tetragonal KLiSe (space group No. 129)
functional: GGA-PBE
elastic shear modulus: 15.3 GPa
E: 38 GPa

cubic TiV2Mo (space group No. 216)
functional: GGA-PBE
largest atomic magnetic moment: 0.88 μ_B
magnetization: 0.00 T
absolute DOS spin polarization at E_F: 0.0 %
energy advantage of parallel spin alignment over the best alternative arrangement: -11 meV per magnetic atom

Co (space group P63/mmc)
functional: r²SCAN
magnetization M: 1.79 μ_B/atom
observed: Co (close-packed): saturation moment per atom 1.7 μB

tetragonal spinel LiMn2O4
functional: r²SCAN
computed E_gap: 0.00 eV
observed: LiMn2O4 (Fd-3m): band gap 1.2 eV

rhombohedral Na2Co3I8 (space group No. 166)
functional: r²SCAN+U
density ρ: 4.61 g/cc
ΔE vs. competing phases: 48 meV per atom

cubic LiSr2Mg (space group No. 225)
functional: r²SCAN
ΔE_f: -0.01 eV per atom

Sm3Bi2 (space group I4/mmm)
functional: the free ion's multiplets
theoretical free-ion effective moment per f ion at 300 K: 1.6 μ_B

rhombohedral ZnAlSbTe (space group No. 160)
functional: HSE06 with spin-orbit coupling
computed E_gap: 1.80 eV